Calculated properties

- TiSn3S7Se (R3m), -1% uniaxial strain along [0001]: hybrid DFT (HSE06) (remark: doubtful) mh* (harmonic average over directions) 0.958 m₀
- Li₄HF₃ (Pm-3m), uniaxially strained by -0.75% along [111]: rSCAN mh* (harmonic average over directions) 2.136 m₀
- SrO (P63/mmc): DFT (r2SCAN) mh* (harmonic average over directions) 0.845 m₀, median photon energy of the optical transitions 9.003 eV
- C₅H₁₂N₂S (P2₁/c), P = 0.5 GPa: r2SCAN+D3(BJ) mh* (harmonic average over directions) 3.136 m₀
- C₁₁H₁₅CuCl₂N₂O₂ (P1), P = 4 GPa: mTASK (remark: doubtful) mh* (harmonic average over directions) 3.494 m₀
- Cs₂InBiI₆ (R3), +0.75% [1-100]/[0001] shear strain: optB88-vdW mh* (harmonic average over directions) 0.068 m₀
- C4H5Br3O3 (P-1), at 6 GPa: PBEsol+D3(BJ) (remark: doubtful) mh* (harmonic average over directions) 1.753 m₀
- scheelite-type strontium tungstate, +3% [110] uniaxial strain, lateral dimensions fixed: DFT (r2SCAN) mh* (harmonic average over directions) 2.547 m₀, energy difference ΔE with respect to the unstrained lattice 4.811 meV atom⁻¹, axial stress under uniaxial loading (tensile positive) 3.524 GPa
- Y₄HfSi₃O₁₄ (R-3m): DFT (r2SCAN) mh* (harmonic average over directions) 1.581 m₀
- CdI2-type silicon disulfide: DFT (r2SCAN) mh* (harmonic average over directions) 0.476 m₀
- SnS₂O₆ (P-3m1): optB88-vdW (remark: doubtful) mh* (harmonic average over directions) 2.475 m₀
- GeGaBiSe (P3m1): BEEF-vdW (remark: doubtful) mh* (harmonic average over directions) 0.301 m₀
- In₂F₃ (C2/m): DFT (r2SCAN) mh* (harmonic average over directions) 0.776 m₀
- KAgO2 (Pmmm): MGGAC mh* (harmonic average over directions) 1.758 m₀
- ZnSnCl₆ (P312): DFT (r2SCAN) (remark: doubtful) mh* (harmonic average over directions) 1.061 m₀
- NaTlBr₂Cl₂ (Cm): r2SCAN+D3(BJ) (remark: doubtful) mh* (harmonic average over directions) 1.511 m₀
- SnZrO₃ (Amm2): DFT (PBEsol) mh* (harmonic average over directions) 0.538 m₀
- CO₂ (carbon dioxide) (Pnma), P = 1.5 GPa: rev-vdW-DF2 mh* (harmonic average over directions) 3.444 m₀
- C₄H₂₀Cl₆Ir₂O₆ (P-1), (001)-plane biaxial strain: -1.6%: r2SCAN+D3(BJ) (remark: doubtful) mh* (harmonic average over directions) 7.880 m₀
- C₁₀H₄Br₄N₂ (Cc), P = 4 GPa: r2SCAN+D3(BJ) (remark: doubtful) mh* (harmonic average over directions) 5.216 m₀
- ScO2 (C2/m), +2.4% biaxial strain in the (001) plane, other dimensions held: r2SCAN+D3(BJ) mh* (harmonic average over directions) 1.903 m₀, energy difference ΔE with respect to the unstrained lattice 16.24 meV atom⁻¹, mean in-plane normal stress in the tension-positive convention 9.764 GPa
- IrAsTe (Pca2₁), uniaxially strained by -2.25% along [010]: DFT (r2SCAN) (remark: doubtful) mh* (harmonic average over directions) 0.338 m₀
- AlInS₃ (R3m): DFT (r2SCAN) mh* (harmonic average over directions) 0.706 m₀
- RbTaCl₆ (Cmme), P = 2.5 GPa: r2SCAN+D3(BJ) mh* (harmonic average over directions) 2.455 m₀
- Cs2KRbSe6 (Cm): MS0 mh* (harmonic average over directions) 2.869 m₀
- LaLiCdAs₂ (P3m1), (0001)-plane biaxial strain: +1.5%: WC mh* (harmonic average over directions) 0.233 m₀
- C₂₆H₁₈Se₂ (P-1), P = 4 GPa: r2SCAN+D3(BJ) (remark: doubtful) mh* (harmonic average over directions) 2.245 m₀
- TlGaTe2 (Ama2): mBJ mh* (harmonic average over directions) 0.937 m₀ [measured: TlGaTe2 (I4/mcm): hole mass = 0.73 m_e (Hall effect analysis)]
- CsCrSe₂ (R-3m): DFT (PBEsol) mh* (harmonic average over directions) 1.215 m₀, GH 28.35 GPa, Hill Young's modulus EH 71.17 GPa, C11 88.69 GPa, C12 24.91 GPa, C13 29.45 GPa
- SbGaO₂S (P4mm): MS1 mh* (harmonic average over directions) 0.627 m₀
- BeZn₂SeTe₂ (P3m1): PBEsol+D3(BJ) mh* (harmonic average over directions) 0.240 m₀
- K₂SnAs₂ (Ibam), uniaxially strained by -1.6% along [010]: DFT (PBEsol) mh* (harmonic average over directions) 1.188 m₀, energy difference ΔE with respect to the unstrained lattice 0.662 meV atom⁻¹, axial stress under uniaxial loading (tensile positive) -0.394 GPa